Calculated properties

LaPdIn2Si (I4mm), +1.8% shear strain between [001] and [100] / MVS / density of states within about 0.2 eV of the Fermi level: 0.272 states/eV per atom
CuZr (No. 8) / EAM (force field) (remark: doubtful: it relaxed to a cell whose proportions differ from the given one's by over 8%) / volume: 18 Å³ per atom
Mn6GaGe (No. 123), biaxial ε∥ = -1%, (100) plane / HSEsol / net magnetic moment: 1.0 μB per atom
LaCo (No. 194) / MACE-MPA-0 (machine-learned potential) / volume: 22 Å³ per atom
NaMnO2 (No. 2) / DFT-PBEsol / volume: 11 Å³ per atom [measured: NaMnO2 (C2/m): volume = 10.70 Å³/atom (diffraction)]
PbSiGe2 (Amm2) / DFT-r2SCAN / formation energy: 0.2 eV per atom
Co3GeTe4 (No. 121), without spin polarization / DFT-PBEsol / volume: 23 Å³ per atom
LaScWO6 (No. 149) / DFT-r2SCAN / calculated band gap: 3.8 eV